Q: What does PBEsol give for Ga<sub>2</sub>Pu (space group P6/mmm)?
A: The volume is 19 Å³/atom.

Q: What does PET-OMat-S+D3(BJ) (machine-learned potential) give for osmium tetroxide (space group I-42m)?
A: The volume is 17 Å³/atom.
As measured, OsO4 (C2) has a volume of 16.43 Å³/atom (diffraction).

Q: What does PBEsol give for VGe2 (space group Pnma)?
A: The volume is 15 Å³/atom.

Q: What does r2SCAN+D3(BJ) give for C<sub>7</sub>H<sub>3</sub>F<sub>2</sub>N (space group P2<sub>1</sub>/m)?
A: The volume is 11 Å³/atom.
Experimentally, it has a volume of 11.80 Å³/atom (172 K, diffraction).

Task: estimate the HSE06 result for Cu<sub>3</sub>Ga<sub>2</sub>Ni<sub>3</sub> (space group Pmmm).
Answer: volume 12 Å³/atom

Task: estimate the r2SCAN result for KPdF6 (space group R-3m) (-1.2% uniaxial strain along [1-100]).
Answer: volume 14 Å³/atom

Q: What does SevenNet-0 (machine-learned potential) give for CePtSi (space group I41md) (at 3 GPa)?
A: The volume is 20 Å³/atom.

Q: What does r2SCAN give for HfZrIr6B (space group F-43m)?
A: The volume is 15 Å³/atom.

Q: What does r2SCAN give for Cu<sub>2</sub>GaTe<sub>4</sub>Zn (space group Ama2)?
A: The volume is 27 Å³/atom.

Task: estimate the HSE06 result for AsPd<sub>2</sub>Te<sub>3</sub> (space group P-3m1).
Answer: volume 23 Å³/atom

Task: estimate the PBEsol result for Cu<sub>3</sub>GeO<sub>4</sub> (space group I-42m).
Answer: volume 12 Å³/atom

Task: estimate the EAM (force field) result for Zr4W (space group I4/m).
Answer: volume 21 Å³/atom

Task: estimate the r2SCAN+rVV10 result for B<sub>4</sub>InN<sub>2</sub>P<sub>3</sub> (space group R3m).
Answer: volume 11 Å³/atom

Task: estimate the SCAN result for AlAs<sub>5</sub>Ga<sub>4</sub> (space group I-4) (under biaxial strain of +1.5% in the (001) plane).
Answer: volume 23 Å³/atom

Task: estimate the r2SCAN result for HfMgN<sub>2</sub> (space group P3m1).
Answer: volume 12 Å³/atom

Task: estimate the r2SCAN result for S<sub>3</sub>SnSr (space group Pm-3m) (at 12 gigapascals).
Answer: volume 22 Å³/atom